{"formula": "Ta2WSn (201) surface", "sg": "P42/mmc", "xc": "r2SCAN", "E_surf [J/m2]": 2.49}
{"formula": "La2Ni3", "sg": "P21/c", "case": "no spin", "measured": "La2Ni3 (Cmce): volume = 19.68 Å³/atom (diffraction)", "xc": "r2SCAN", "cell volume per atom [Å³/atom]": 19.0}
{"formula": "wurtzite-stannite Cu2HgGeS4", "sg": "Pmn21", "case": "neutral S vacancy", "xc": "HSE06", "net magnetic moment of the vacancy supercell relative to the pristine supercell [μB]": 0.00}
{"formula": "Cs2ZrGe3O9", "sg": "P63/m", "xc": "r2SCAN", "cell volume per atom [Å³/atom]": 16.8}
{"formula": "Pb7BeSn24Te32", "sg": "R3m", "xc": "HSEsol", "volumetric mass density [g cm⁻³]": 6.88, "energy relative to competing phases [meV atom⁻¹]": 18}
{"formula": "Ba5(BO3)3(CN)", "sg": "C2221", "xc": "HSE06", "total magnetic moment per atom [μB per atom]": 0.00}
{"formula": "ZnGa2SnAs4", "sg": "I-42m", "xc": "r²SCAN+rVV10", "cell volume per atom [Å³/atom]": 23.7}
{"formula": "InS", "sg": "Pnnm", "case": "nitrogen-on-sulfur substitution", "xc": "the study of a defect (r²SCAN, along one configuration coordinate)", "full width at half maximum of the defect emission at 300 K [eV]": 0.38, "defect Huang-Rhys factor S": 21.6}